Computed values

At the PBE+D3(BJ) level, BiTe [P6<sub>3</sub>/mmc, hexagonal] (started as NiAs type) shows a calculated E<sub>g</sub> of 0.00 eV.
At the LDA (VWN) level, a two-dimensional structure of Sc<sub>2</sub>Ge<sub>2</sub>Se<sub>5</sub> (+1% biaxial strain in its plane) shows a calculated E<sub>g</sub> of 0.76 eV.
At the DFT (LDA) level, a two-dimensional structure of PdBr<sub>2</sub> shows a calculated E<sub>g</sub> of 0.00 eV.
According to HSE06@PBE, a two-dimensional structure of Ba<sub>2</sub>SnGeTe<sub>4</sub> has a calculated E<sub>g</sub> of 0.66 eV.
According to HSE06@PBE, AlIn<sub>2</sub>GaAs<sub>4</sub> [P-42m, tetragonal] (+1.6% uniaxial strain along [001]) has a calculated E<sub>g</sub> of 0.90 eV.
According to HSE06@PBE, GeSiO<sub>4</sub> [P2<sub>1</sub>, monoclinic] (-1.6% biaxial strain in the (001) plane) has a calculated E<sub>g</sub> of 6.12 eV.
At the DFT (LDA) level, InGa<sub>5</sub>N<sub>6</sub> [Cm, monoclinic] (+2% biaxial strain in the (001) plane) shows a calculated E<sub>g</sub> of 1.03 eV.
At the B3LYP level, KCuZrS<sub>3</sub> [Cmcm, orthorhombic] (+2% biaxial strain in the (100) plane) shows a calculated E<sub>g</sub> of 1.81 eV. In the lab, KCuZrS3 (Cmcm) shows an optical gap of 1.4 eV (at an unstated temperature, by diffuse reflectance, on a powder).
According to BLYP, Lu<sub>2</sub>CuGa<sub>8</sub> [P4/mmm, tetragonal] has a calculated E<sub>g</sub> of 0.00 eV.
At the HSEsol level, Pb8Se7Te [C2/m] (-1% biaxial strain in the (100) plane) shows a calculated E<sub>g</sub> of 0.54 eV.
At the r2SCAN+D3(BJ) level, Mg<sub>2</sub>Zn<sub>3</sub>O<sub>5</sub> [Imm2, orthorhombic] (-1.5% biaxial strain in the (001) plane) shows a calculated E<sub>g</sub> of 2.10 eV. As measured, Zn0.6Mg0.4O (alloy, wurtzite, P63mc) has an optical gap of 4.35 eV (film, 298 K, approximate, excitonic absorption edge, barrier layers, optical transmittance).
According to DFT (r2SCAN), a two-dimensional structure of VAsCl (on the lattice of VAsBr) has a calculated E<sub>g</sub> of 0.00 eV.
According to DFT (LDA), SrTaNb2O6 [Amm2] (-3% biaxial strain in the (100) plane, other dimensions held) has a calculated E<sub>g</sub> of 0.00 eV.
At the PBE+D4 level, CuGaOTe [R3m, rhombohedral] (at 2 GPa) shows a calculated E<sub>g</sub> of 0.00 eV.
According to vdW-DF2, YInAl<sub>2</sub>N<sub>4</sub> [Cm, monoclinic] has a calculated E<sub>g</sub> of 1.88 eV.
At the revPBE level, eta-AuSn<sub>4</sub> [Ccce, orthorhombic] shows a calculated E<sub>g</sub> of 0.00 eV.